Simulation summary

formula, space group, system, method, remark, result, lab value
Ir-Ag-Cu compound Ir3Ag2Cu, P3m1, -, PET-OMat-S (machine-learned potential), -, formation enthalpy 0.20 eV/atom, -
AgCuNiSn, F-43m, -, PET-OMat-S (machine-learned potential), -, lowest optical phonon frequency at Γ (imaginary shown as negative) 110.8 cm⁻¹, -
NbW3Se8, Pmm2, -, r2SCAN+D3(BJ), -, density of states within about 0.4 eV of the Fermi energy 0.236 states/eV per atom, -
ordered GaAs0.8Sb0.2, R3m, -3% biaxial strain in the (10-10) plane, GFN1-xTB (tight binding), -, elastic strain energy 15.31 meV/atom; ⟨σ_∥⟩ (tension positive) -3.371 GPa, -
gold gallium fluoride (AuGaF4), Cmmm, -, r2SCAN+D3(BJ)-ATM, doubtful, directional harmonic mean hole mass ⟨1/m_h*⟩⁻¹ 1.848 m_0, -
calcium titanium molybdenum oxide (CaTiMoO6), P312, +2% uniaxial strain along [0001], PBEsol, -, cell volume per atom 12.6 Å^3/atom, -
HfZrSe4, I-4m2, -3% uniaxial strain along [001], PBEsol, -, elastic strain energy 2.997 meV/atom; longitudinal stress in uniaxial tension (+) or compression (−) -1.278 GPa, -
Ge2ZrTiO8, P-42m, -, r²SCAN, doubtful: it includes the strain energy of another functional's geometry, formation enthalpy -2.48 eV/atom, -
BaSrZrSnO6, F-43m, +1.6% biaxial strain in the (001) plane, PBEsol, -, cell volume per atom 14.3 Å^3/atom, -
Sb2CO5, Imm2, at 1.5 GPa, PBE+D3(BJ), -, cell volume per atom 12.8 Å^3/atom, -
ordered Ge0.5Si0.5O2, Cmmm, -, PBEsol, -, electron band mass 0.34 m_0, -
manganese cobalt antimonide (MnCoSb4), P2/m, -1% uniaxial strain along [100], PBEsol, -, distance from Mn to its farthest first-shell neighbor 2.605 angstrom; average strain perpendicular to the loading direction 0.485 %, -
Ti3GeO8, P3m1, +1% biaxial strain in the (11-20) plane, PBEsol, -, electron band mass 1.33 m_0, -
strontium nickel tantalum oxide (SrNi2Ta2O7), I4/mmm, -, PBE+U, -, formation enthalpy -2.54 eV/atom, -
manganese nickel arsenide (MnNiAs), Pmm2, -, PBEsol, -, magnetic moment 0.72 μ_B/atom, -
potassium tin chloride (KSn2Cl5), I4/mcm, at 1 GPa, PBE, doubtful, electron band mass 0.51 m_0, -
SnSiO4, P2, "+2.4% biaxial strain in the (010) plane, other dimensions held", r²SCAN, -, calculated minimum direct energy gap 2.725 eV, -
SrCa, P4/mmm, -, PBEsol, -, density 2.301 g/cm³; average nearest-neighbor distance ⟨d_NN⟩ 4.005 angstrom; lattice parameter along the a axis 4.005 angstrom; cell length c 5.746 angstrom; avg. NN distance at the Ca site (8 neighbors) 4.020 angstrom, -
Co-Cu-Al compound Co2Cu2Al, Imm2, -1% uniaxial strain along [100], WC, -, density of states within about 0.2 eV of the Fermi energy 0.662 states/eV per atom; spin polarization near the Fermi level -36.52 %; highest spin magnetic moment among all atomic sites 1.485 μB, -
WMoO6, P4mm, -, PBE, without LO-TO splitting, maximum zone-center phonon frequency (no LO-TO splitting) 986 cm⁻¹, -
strontium titanium niobium oxide (Sr2TiNbO6), Fm-3m, -, PBEsol, -, density of states within about 0.2 eV of the Fermi energy 0.203 states/eV per atom, -
CdHgSSe, Pmm2, "+3.6% biaxial strain in the (001) plane, other dimensions held", PET-OMat-S (machine-learned potential), -, elastic strain energy 20.58 meV/atom; ⟨σ_∥⟩ (tension positive) 2.978 GPa, -
barium zirconium titanium oxide (Ba3ZrTi2O9), Pmm2, +1% uniaxial strain along [001], PET-OMAD-S (machine-learned potential), -, elastic strain energy 0.580 meV/atom; longitudinal stress in uniaxial tension (+) or compression (−) 1.353 GPa, -
nickel thiophosphate, C2/m, +1% biaxial strain in the (001) plane, HSE06, -, calculated minimum direct energy gap 2.964 eV; highest spin magnetic moment among all atomic sites 1.508 μB, "unstrained NiPS3 (C2/m): band gap 1.6 eV; unstrained NiPS3 (monoclinic layered honeycomb, C2/m): ordered moment 1.05 μB (for Ni, quoted from earlier experiment)"